DFT results

| Compound | Symmetry | Functional | Volume per atom [A^3/atom] | experiment |
|---|---|---|---|---|
| Sn₂LuTlS₄ | Cmmm, #65 | r²SCAN+rVV10 | 24.4 | - |
| CrCu₂O₅ | I4₁/a, #88 | r²SCAN+U | 11.4 | - |
| Cu₂PbO₂ | C2/c, #15 | r²SCAN+rVV10 | 14.6 | volume 15.08 Å³/atom (diffraction) |
| BiNdO₂Br₂ | P4mm, #99 | rev-vdW-DF2 | 20.6 | - |
| Os₅WLu₂Si₂ | P4/mbm, #127 | GGA-PBE | 16.1 | - |
| Cs₃NiO₆ | P-1, #2 | r²SCAN+U | 23.3 | - |
| Au₃Nd₃Sb₄ | I-43d, #220 | r²SCAN+rVV10 | 25.2 | - |
| Pb₂NaRbSe₃ | C2, #5 | r²SCAN+rVV10 | 34.0 | - |
| PbIrO3 | Fd-3m | GGA-PBE | 13.9 | - |
| Au₅Rb₄ | Pmmm, #47 | r²SCAN | 32.5 | - |
| PbMgRb₂ | Cmcm, #63 | r²SCAN | 44.3 | - |
| AlNaSeCl₂ | Ima2, #46 | r²SCAN | 26.5 | - |